DFT results

U₃Sb₂As₃ (P2₁/m) | the Hubbard-I limit (on PBEsol, with multiplets scaled as the lanthanides' are) | f ion's valence in the Hubbard-I limit: 4 | energy to bring an electron from the filled bands into the f shell, in the Hubbard-I limit: 0.1 eV
BiCmBr₆ (R3) | the Hubbard-I limit (on PBEsol, with multiplets scaled as the lanthanides' are) | f ion's valence in the Hubbard-I limit: 3 | energy to bring an electron from the filled bands into the f shell, in the Hubbard-I limit: 5.0 eV
GdPt2Cd5 (Immm) | the Hubbard-I limit (on PBEsol, with multiplets scaled to measurement) | f ion's valence in the Hubbard-I limit: 3 | energy to bring an electron from the filled bands into the f shell, in the Hubbard-I limit: 4.4 eV
LuDyS₃ (R32) | the Hubbard-I limit (on PBEsol, with multiplets scaled to measurement) | f ion's valence in the Hubbard-I limit: 3 | energy to bring an electron from the filled bands into the f shell, in the Hubbard-I limit: 3.7 eV